{"formula": "potassium fluoborate (KBF4)", "sg": "#141", "xc": "r²SCAN+rVV10", "density ρ [g/cm³]": 2.42, "E_hull (compound itself excluded from the hull) [meV atom⁻¹]": 41, "E_coh [eV per atom]": 5.04, "expt.": "KBF4 (Pnma): density 2.505 g/cm³ (293 K)"}
{"formula": "RuYSiF", "sg": "#129", "xc": "DFT-PBE", "heat of formation [eV per atom]": -1.82}
{"formula": "V2BiSmO8", "sg": "#119", "xc": "hybrid DFT (HSE06)", "remark": "4f levels left out", "theoretical band gap Eg [eV]": 4.36}
{"formula": "Li2SbAsTe4", "sg": "#166", "xc": "hybrid DFT (HSE06)", "theoretical minimum vertical gap between the valence and conduction bands [eV]": 1.11}
{"formula": "ilmenite sodium bismuthate(V)", "xc": "DFT (r2SCAN)", "static dielectric constant": 9.6}
{"formula": "ZnPtTeO6", "sg": "P321", "xc": "DFT (r2SCAN)", "density ρ [g/cm³]": 8.05, "E_hull (compound itself excluded from the hull) [meV atom⁻¹]": -20}
{"formula": "Bi2YLi3Se2S4", "sg": "#12", "xc": "G0W0 from r²SCAN (with r²SCAN's spin-orbit coupling added)", "theoretical minimum direct band gap (G0W0+SOC) [eV]": 2.23, "theoretical offset of the smallest direct gap above the band gap in G0W0 with SOC [eV]": 0.13}
{"formula": "Bf-titanium monoboride", "case": "pH: 7", "xc": "a Pourbaix diagram (r²SCAN, with tabulated energies of ions and oxides)", "ΔG_pbx (pH 7, 1.23 V) [eV per atom]": 7.08, "fraction of non-O, non-H atoms dissolved or released as gas at pH 7 and 1.23 V [%]": 50, "volume ratio of oxygen-containing solid products to the parent phase at pH 7 and 1.23 V": 1.5}
{"formula": "Ga2SrSiS6", "sg": "#1", "xc": "r²SCAN+rVV10", "atomic volume [Å³ per atom]": 22.1}
{"formula": "MoTaSe2S2", "sg": "#187", "xc": "DFT (r2SCAN)", "transparency bandwidth above the lowest plasmon energy [eV]": 0.10, "width of the energy window where the principal components of Re ε differ in sign [eV]": 0.32, "chroma": 5, "L* colour parameter": 66, "colour coordinate a*": -4, "CIELAB b*": -3}
{"formula": "Pd2GaSb", "sg": "P-6m2", "case": "wavelength: 633, thickness: 10", "xc": "DFT (r2SCAN)", "mean absorption cross section per unit volume of a small sphere in water at wavelengths from 700 to 1350 nm [μm² per μm³]": 6.7, "avg. imaginary dielectric constant from band-to-band transitions (800–2500 nm)": 25.4}
{"formula": "AgCaI3", "sg": "#167", "case": "temperature: 300", "xc": "self-consistent phonons (a learned potential corrected by PBEsol, on DFT's structure as the potential relaxed it when warm)", "static ω_min in the superlattice (300 K, SCPH, PBEsol-corrected MLIP) [cm⁻¹]": -8, "static SCPH frequency of the lowest cell-doubling mode at room temperature with a PBEsol-corrected potential [cm⁻¹]": -4, "static frequency of the lowest zone-center optical phonon at room temperature (SCPH, PBEsol-corrected potential) [cm⁻¹]": -8, "anharmonicity measure σ^A at room temperature (SCPH, structure relaxed with a PBEsol-corrected MLIP)": 0.48, "V_atom (300 K, SCPH, PBEsol-corrected machine-learned force field) [Å³ per atom]": 37.35, "vibrational free energy at room temperature (SCPH, PBEsol-corrected ML potential) [meV atom⁻¹]": -92.2}
{"formula": "Be4PtIr4Ru", "sg": "#123", "xc": "DFT-PBEsol", "net magnetic moment μ [Bohr magnetons per atom]": 0.00}
{"formula": "BaFrP", "sg": "#129", "xc": "hybrid DFT (HSE06)", "theoretical minimum vertical gap between the valence and conduction bands [eV]": 1.41}
{"formula": "PbZnS4C4N4", "sg": "#5", "xc": "DD-r²SCANH with spin-orbit coupling", "Eg^dir − Eg (DD-r2SCANH) [eV]": 0.03}
{"formula": "germanium monosulfide (GeS)", "sg": "#36", "xc": "an independent-particle absorption spectrum (r²SCAN+rVV10, shifted to HSE06's gap)", "double refraction for 589 nm light": 1.577, "RI at 589 nm": 5.36, "theoretical absorption onset relative to the band gap [eV]": 0.01, "expt.": "GeS (Pnma): refractive index 3.48 (at 589 nm)"}
{"formula": "Au2BaP4", "sg": "#70", "xc": "r²SCAN+rVV10", "atomic volume [Å³ per atom]": 22.6, "expt.": "volume 22.54 Å³/atom (293 K, diffraction)"}
{"formula": "Ni3Si7P10", "sg": "#8", "xc": "DFT-PBEsol", "average linear CTE at room temperature from full quasi-harmonic PBEsol calculations [ppm/K]": 3.6, "magnitude ratio of negative to positive mode contributions to the CTE at room temperature (PBEsol) [%]": 32}
{"formula": "bismuth telluride iodide (BiTeI)", "sg": "#216", "xc": "r²SCAN+rVV10", "remark": "without LO-TO splitting", "highest optical phonon frequency at Γ [cm⁻¹]": 146, "expt.": "BiTeI (trigonal layered ambient-pressure phase, P3m1): highest zone-centre phonon 150 cm⁻¹ (single crystal, polarised Raman spectroscopy)"}
{"formula": "TlPd5As", "sg": "#123", "xc": "DFT (r2SCAN)", "atomic volume [Å³ per atom]": 16.5}
{"formula": "AgBa2KO4", "sg": "#139", "xc": "G0W0 with the Bethe-Salpeter equation (from r²SCAN)", "theoretical G0W0+BSE optical gap [eV]": 2.46, "G0W0-BSE energy of the first direct exciton [eV]": 2.46, "S1 exciton binding energy on the G₀W₀ band structure [eV]": 1.29}
{"formula": "1T-GeTe2", "sg": "P-3m1", "xc": "r²SCAN+D4", "atomic volume [Å³ per atom]": 28.6}
{"formula": "BiBa2Sb2", "sg": "#71", "xc": "r²SCAN+rVV10, from the optical spectrum", "free-carrier plasma energy [eV]": 3.69}
{"formula": "antiperovskite Rb3AuO", "sg": "Pm-3m", "xc": "r²SCAN with spin-orbit coupling", "bandgap computed using r2SCAN with SOC [eV]": 0.19}
{"formula": "Sn5AsSe4", "sg": "#87", "xc": "DFT (r2SCAN)", "net magnetic moment μ [Bohr magnetons per atom]": 0.00}
{"formula": "InLiSeS", "sg": "#25", "xc": "hybrid DFT (HSE06)", "heat of formation [eV per atom]": -1.03}
{"formula": "Tl2TeCl6", "sg": "#225", "xc": "r²SCAN, averaged at 300 K", "⟨mh*⟩ [m_e]": 2.809}
{"formula": "Ir2CaSi2", "sg": "#139", "xc": "r²SCAN+rVV10", "net magnetic moment μ [Bohr magnetons per atom]": 0.00}
{"formula": "ZrThP2", "sg": "#166", "xc": "DFT (r2SCAN)", "atomic volume [Å³ per atom]": 21.7}
{"formula": "Ni2La3Ge2As", "sg": "#166", "xc": "DFT (r2SCAN)", "atomic volume [Å³ per atom]": 23.3}
{"formula": "rhombohedral perovskite AlBiO3", "xc": "r²SCAN with spin-orbit coupling", "r2SCAN spin splitting at the valence band maximum [meV]": 26, "CBM spin splitting (r2SCAN) [meV]": 37, "Rashba parameter at the conduction band minimum (r2SCAN) [eV Å]": 0.51, "single-axis share of the spin texture at the conduction band minimum in r²SCAN [%]": 56, "r2SCAN overall share of conduction-band-edge spins along a single axis [%]": 48}
{"formula": "SnHgNa2Te4", "sg": "#121", "xc": "r²SCAN+rVV10", "net magnetic moment μ [Bohr magnetons per atom]": 0.00}